First-principles data

formula, space group, system, observed, theory, remark, maximum zone-center phonon frequency (no LO-TO splitting) [cm-1]
cubic Mg2Sn, -, at 1 GPa, "Mg2Sn (antifluorite, Fm-3m) at ambient pressure: highest zone-centre phonon = 221 cm⁻¹ (ceramic, 300 K, Raman spectroscopy)", MACE-MPA-0 (machine-learned potential), without LO-TO splitting, 206
D022 TiAl3, -, -0.8% uniaxial strain along [001], -, DFT (PBEsol), without LO-TO splitting, 349
InBNP, "R3m, No. 160", -, -, DFT (PBEsol), without LO-TO splitting, 953
Ag2PtCl6, "Fm-3m, No. 225", -, -, PET-OMat-S (machine-learned potential), without LO-TO splitting, 353
Sc2AlN3, "I4/mmm, No. 139", -, -, DFT (PBEsol), without LO-TO splitting, 710
zinc-blende AlP, -, -1.6% biaxial strain in the (110) plane, "unstrained AlP (zincblende, F-43m): zone-centre TO phonon = 54.5 meV", PET-OMAD-S (machine-learned potential), without LO-TO splitting, 446
Heusler MgNi2In, Fm-3m, -, -, DFT (PBEsol), without LO-TO splitting, 288
TiOS, "P213, No. 198", -, -, DFT (PBEsol), without LO-TO splitting, 572
Be, P63/mmc, at 6 GPa, -, DFT (PBE), without LO-TO splitting, 734
Al3PAs2, "P3m1, No. 156", +1% biaxial strain in the (10-10) plane, -, DFT (PBEsol), without LO-TO splitting, 418
NbCu, "P63/mmc, No. 194", -, -, PET-OMAD-S (machine-learned potential), without LO-TO splitting, 299
hcp Re, "P63/mmc, No. 194", at 8 GPa, -, DFT (PBE), without LO-TO splitting, 116
hexagonal close-packed Ag, -, at 1.5 GPa, -, EAM (force field), without LO-TO splitting, 179
PdTe2, "P-3m1, No. 164", -0.8% biaxial strain in the (0001) plane, -, SevenNet-0 (machine-learned potential), without LO-TO splitting, 125
zinc-blende Si0.5Ge0.5, -, -2.4% biaxial strain in the (001) plane, "Si0.5Ge0.5 (diamond-type random alloy, Fd-3m): highest zone-centre phonon = 490 cm⁻¹ (film, 300 K, Raman scattering)", DFT (LDA), without LO-TO splitting, 432
WMo2, "I4/mmm, No. 139", -, -, PET-MAD-S 1.6 (machine-learned potential), without LO-TO splitting, 240
Ta3W3Al2, "R32, No. 155", -, -, PET-OMAD-S (machine-learned potential), without LO-TO splitting, 313
rock-salt KBr, -, -, "KBr (Fm-3m): highest zone-centre phonon = 115 cm⁻¹ (film, far-infrared transmission)", DFT (LDA), without LO-TO splitting, 131
NbCo2Al, "P4/mmm, No. 123", -, -, DFT (PBEsol), without LO-TO splitting, 350
Ru2RhNi, "P3m1, No. 156", -, -, MACE-MPA-0 (machine-learned potential), without LO-TO splitting, 239
sphalerite-type CdTe, -, at 3 GPa, CdTe (F-43m) at ambient pressure: highest zone-centre phonon = 141 cm⁻¹ (Raman scattering), DFT (PBEsol), without LO-TO splitting, 158
TiTaGe2, P4mm, -, -, PET-MAD-S 1.6 (machine-learned potential), without LO-TO splitting, 324
wurtzite ZnTe, -, at 4.5 GPa, ZnTe (F-43m) at ambient pressure: highest zone-centre phonon = 176.8 cm⁻¹ (inelastic neutron scattering at room temperature), PET-OMAD-S (machine-learned potential), without LO-TO splitting, 211
tetragonal TiH2, -, +3.38% shear strain between [001] and [110], -, PET-OMAD-S (machine-learned potential), without LO-TO splitting, 1342